DFT results

full-Heusler Ru2MnSi was studied in r2SCAN, where its cohesive energy E_coh equals 5.69 eV/atom.

scheelite LuLF was studied in r²SCAN+rVV10, where its cohesive energy E_coh equals 5.67 eV/atom.

rock-salt RbBr (Fm-3m) was studied in r2SCAN, where its highest Γ phonon frequency (with NAC) equals 124 1/cm and its LO(Γ) frequency equals 124 1/cm. Experimentally, it has a zone-centre LO phonon of 126 cm⁻¹ (rock salt).

Within r²SCAN+D3, monoclinic ZrO2 (P21/c) is found to have a ΔE_f of -3.77 eV/atom. As measured, ZrO2 (P21/c) has a formation enthalpy of -1100.6 kJ/mol (monoclinic, 298 K).

Within optB88-vdW, anatase titania (I41/amd) is found to have a ΔE_f of -3.32 eV/atom. In experiments on it, the formation enthalpy is -939.7 kJ/mol (anatase, 298 K).

Within revPBE+D3, perovskite KCuF3 (I4/mcm) (remark: without LO-TO splitting) is found to have a highest phonon wavenumber at q = 0 (without LO–TO splitting) of 453 1/cm.

Within HSE06, monoclinic AsSeI (P21/c) is found to have a calculated E_g (direct) of 2.57 eV.

Within revPBE+D3, ferroelectric lithium metatantalate is found to have an average volume per atom of 10.5 Å³ per atom. When it is measured, the volume is 10.57 Å³/atom (293 K, diffraction).

Within G0W0 from HSE06 with spin-orbit coupling, triclinic iron(II) pyroborate (Fe2B2O5) (P-1) (r2SCAN+U relaxed structure) is found to have a calculated E_gap of 4.56 eV. Experiment gives Fe2B2O5 (P-1) a band gap of 3.6 eV (absorption edge from diffuse reflectance).

Within LAK, rutile nickel difluoride (remark: in its own antiferromagnetic order) is found to have a total magnetic moment per atom of 0.00 Bohr magnetons per atom.

In2Te3 (Imm2) was studied in revPBE, where its average volume per atom equals 40.9 Å³ per atom. As measured, In2Te3 (F-43m) has a volume of 35.18 Å³/atom (diffraction).

calomel (dimercury dichloride) (r2SCAN+rVV10 optimized structure) was studied in LAK, where its calculated E_gap equals 2.82 eV. Measurements on HgCl (I4/mmm) find a band gap of 3.5 eV.